Calculated properties

We ran DFT (r2SCAN) on monoclinic K₂HSBr(010) surface (space group P2₁/m, no. 11) (film thickness 9.6 Å) and found that its electron affinity (EA) is 1.3 eV.
We ran DFT-PBEsol on cubic MnZrSrBaO₆ (space group F4̄3m, no. 216) (remark: not the ground state; doubtful) and found that its hole effective mass (harmonic mean over directions) is 2.975 m0.
When Fr5Br2I3 (space group C2/m) is calculated with r²SCAN+rVV10 (remark: doubtful: it includes the strain energy of another functional's geometry), the formation energy from the elements is -2.0 eV atom⁻¹.
We ran SOGGA on tetragonal Ta-Nb compound Ta₄Nb₅(100) surface (space group I4/mmm, no. 139) (film thickness 19.7 Å) and found that its work function is 3.7 eV.
When GaF3 (space group Cmcm) is calculated with evGW@r²SCAN, the calculated maximum bandgap in the neighbourhood of the Fermi energy is 11.29 eV and the calculated energy gap between occupied and unoccupied states is 11.29 eV. In experiments on GaF3 (R-3c), the band gap is 9.8 eV.
We ran DFT (r2SCAN) on orthorhombic Zr-Rh-Pd-Au compound ZrRhPdAu (space group Pmmm, no. 47) and found that its density of states within about 0.4 eV of the Fermi energy is 0.330 states/eV per atom.
We ran DFT-PBEsol on monoclinic ordered Zr₀.₅Ti₀.₅Ge₀.₅Si₁.₅ (space group C2, no. 5) and found that its density of states within about 0.2 eV of the Fermi energy is 0.356 states/eV per atom.
When a P atom occupying a N lattice site (site 1 of 2) in monoclinic Zr₇C₃N₄ (space group C2/m, no. 12) (1 of 12 replaced) is calculated with hybrid DFT (HSE06), the density of states within about 0.4 eV of the Fermi energy is 0.217 states/eV per atom.
We ran HISS on orthorhombic Zr₂CuP (zirconium copper phosphide) (space group Amm2, no. 38) and found that its density of states within about 0.4 eV of the Fermi energy is 0.417 states/eV per atom.
We ran DFT (r2SCAN) on Y5Ir2Ga (space group Fmmm) and found that its cell parameter a is 10.86 Å, its b is 10.87 Å and its c is 13.32 Å.
When the (110) surface of NiPS (space group Pca21) (7.7 Å film) is calculated with DFT (r2SCAN), the surface energy per unit area is 0.9 J/m2.
When tetragonal Sn₂Fe₂OsRuZr₂ (space group P4̄2m, no. 111) is calculated with PET-OMat-S (machine-learned potential), the transverse elastic wave velocity in the polycrystal is 2.970 km/s and the Debye characteristic temperature from elastic data is 388.9 K.
We ran HSE12 on a Nb atom occupying a Ta lattice site (site 1 of 2) in trigonal MoTa₂Si₂C₅ (space group P3m1, no. 156) (12.5% Nb doping) and found that its density of states within about 0.4 eV of the Fermi energy is 0.289 states/eV per atom.
When As substituting for Si (site 1 of 3) in NbTi5Si6 (space group Immm) (1 in 12) is calculated with optB88-vdW, the density of states within about 0.4 eV of the Fermi energy is 0.603 states/eV per atom.
We ran DFT (LDA) on orthorhombic Ti-Mo-Al compound TiMoAl₄(110) surface (space group Imma, no. 74) (film thickness 8.2 Å) and found that its density of states within about 0.2 eV of the Fermi energy is 0.810 states/eV per atom and its maximum local spin moment is 0.000 μ_B.
When a (100)-oriented surface of tetragonal LaCoIrGe₂ (lanthanum cobalt iridium germanide) (space group I4̄m2, no. 119) (film thickness 6.1 Å) is calculated with DFT (r2SCAN), the mean nearest-neighbour distance is 2.469 Å, the film thickness (nucleus to nucleus) is 4.468 Å and the smallest interatomic separation is 2.282 Å.
We ran SevenNet-l3i5 (machine-learned potential) on monoclinic BiPbO₂F (space group P2₁/m, no. 11) and found that its volume per atom is 19 Å3/atom.
When CsCl-type ZnY is calculated with DFT-PBEsol, the volume per atom is 22 Å3/atom. Experiment gives ZnY (Pm-3m) a volume of 22.56 Å³/atom (diffraction).
We ran DFT-PBEsol on an As atom occupying a C lattice site in trigonal PtK₂C₆N₆ (space group P3̄1m, no. 162) (1 of 18 replaced) and found that its total spin magnetic moment of the cell is 1 μ_B and its maximum local spin moment is 0.413 μ_B.
When cubic Eu-Hg compound EuHg (space group Pm3̄m, no. 221) is calculated with DFT-PBEsol, the formation energy from the elements is -0.6 eV atom⁻¹.
When a (112̄0)-oriented surface of trigonal LaLuO₃ (lanthanum lutetium oxide) (space group P3m1, no. 156) (film thickness 5.6 Å) is calculated with AM05, the ionisation energy is 3.7 eV.
When monoclinic Ti-Nb compound TiNb₄ (space group C2/m, no. 12) is calculated with PET-OMAD-S (machine-learned potential), the lowest q = 0 optical phonon frequency ν_opt (minus sign if imaginary) is 85.75 cm⁻¹.
When a neutral S vacancy (site 2 of 4) in a sheet of Hf3Ti2S4Se6 (30-atom cell) is calculated with hybrid DFT (HSE06), the work function is 4.9 eV.
When tetragonal Y₃CBi(100) surface (space group P4/mbm, no. 127) (film thickness 10.3 Å) is calculated with vdW-DF-C09, the calculated E_gap is 0.0 eV.